Simulation summary

Within MACE-MPA-0 (machine-learned potential), In2CdSe2Te2 (space group No. 40) is found to have a shear modulus (Hill average) of 12.27 GPa, a Young's modulus (Hill average) of 31.57 GPa, a highest zone-centre vibration of the computed cell of 199.9 cm⁻¹, an energy relative to the C2 order of 14.44 meV/atom, a Poisson's ratio (Hill average) of 0.287 and a longitudinal speed of sound in a polycrystal of 2.795 km/s.
When ZrSiO4 (zircon, I41/amd) is measured, the shear modulus is 109 GPa (single crystal, 298 K, isotropic average, nonmetamict) and the Young's modulus is 207 GPa (ceramic, sintered, 5-15% porosity). Within rigid-ion Morse (force field), zirconium(IV) silicate (space group No. 216) is found to have a shear modulus (Hill average) of 18.09 GPa, a Young's modulus (Hill average) of 51.37 GPa, an elastic constant C11 of 118.1 GPa, an elastic constant C12 of 100.3 GPa and an elastic constant C44 of 28.97 GPa.
When HfSiO4 (I41/amd) is measured, the Young's modulus is 297 GPa (powder, nanoindentation). Within PBEsol, hafnium(IV) silicate (space group No. 65) is found to have a shear modulus (Hill average) of 134.6 GPa, a Young's modulus (Hill average) of 343.9 GPa, a Poisson's ratio (Hill average) of 0.277, a longitudinal speed of sound in a polycrystal of 7.729 km/s, a transverse speed of sound in a polycrystal of 4.290 km/s and an elastic Debye temperature of 655.2 K.
SnSi2Ge3 (space group No. 8) (Cm order with 44% unlike pairs) was studied in PET-MAD-S 1.6 (machine-learned potential), where its shear modulus (Hill average) equals 37.51 GPa and its Young's modulus (Hill average) equals 94.72 GPa.
Within PET-OMat-S (machine-learned potential), chalcopyrite CdSnP2 (space group I-42d) (on the lattice of CdSnAs2) is found to have a shear modulus (Hill average) of 25.32 GPa, a Young's modulus (Hill average) of 58.11 GPa, an elastic constant C11 of 51.34 GPa, an elastic constant C12 of 14.33 GPa, an elastic constant C13 of 16.01 GPa and an elastic constant C33 of 51.82 GPa.
Ta4WHfC6 (tantalum tungsten hafnium carbide) (space group No. 156) was studied in PET-OMAD-S (machine-learned potential), where its shear modulus (Hill average) equals 159.7 GPa, its Young's modulus (Hill average) equals 407.5 GPa, its elastic constant C11 equals 505.4 GPa, its elastic constant C12 equals 178.1 GPa, its elastic constant C13 equals 226.7 GPa and its elastic constant C33 equals 450.8 GPa.
When SrZrO3 (Pnma) is measured, the Young's modulus is 170 GPa (perovskite) and the Poisson's ratio is 0.25. Within r2SCAN, strontium zirconium trioxide (space group No. 62) is found to have a shear modulus (Hill average) of 89.72 GPa, a Young's modulus (Hill average) of 226.9 GPa, a Poisson's ratio (Hill average) of 0.264, a longitudinal speed of sound in a polycrystal of 7.196 km/s and a transverse speed of sound in a polycrystal of 4.073 km/s.
Within SevenNet-l3i5 (machine-learned potential), Ru3Co2Ni (space group P4/mmm) is found to have a shear modulus (Hill average) of 57.81 GPa, a Young's modulus (Hill average) of 159.7 GPa, an elastic constant C11 of 221.3 GPa, an elastic constant C12 of 214.0 GPa, an elastic constant C13 of 257.9 GPa and an elastic constant C33 of 374.5 GPa.
Within PET-OMat-S (machine-learned potential), antiperovskite Mn3GaC (space group Pm-3m) is found to have a shear modulus (Hill average) of 82.17 GPa, a Young's modulus (Hill average) of 209.6 GPa, an elastic constant C11 of 318.9 GPa, an elastic constant C12 of 73.67 GPa, an elastic constant C44 of 62.53 GPa and a Poisson's ratio (Hill average) of 0.275.
Within PET-OMat-S (machine-learned potential), the Sr-Ni compound SrNi5 (space group No. 191) is found to have a shear modulus (Hill average) of 55.41 GPa, a Young's modulus (Hill average) of 143.0 GPa, an elastic constant C11 of 167.2 GPa, an elastic constant C12 of 76.88 GPa, an elastic constant C13 of 80.79 GPa and an elastic constant C33 of 224.9 GPa.
Ti2V2Si3Ge (space group Pm) was studied in PET-OMat-S (machine-learned potential), where its shear modulus (Hill average) equals 79.10 GPa, its Young's modulus (Hill average) equals 201.6 GPa, its Poisson's ratio (Hill average) equals 0.274, its longitudinal speed of sound in a polycrystal equals 7.052 km/s, its transverse speed of sound in a polycrystal equals 3.932 km/s and its elastic Debye temperature equals 536.0 K.
Within PET-OMat-S (machine-learned potential), InC6 (indium carbide) (space group No. 191) is found to have a shear modulus (Hill average) of 59.89 GPa, a Young's modulus (Hill average) of 148.4 GPa, an elastic constant C11 of 474.7 GPa, an elastic constant C12 of 89.69 GPa, an elastic constant C13 of -33.11 GPa and an elastic constant C33 of 112.4 GPa.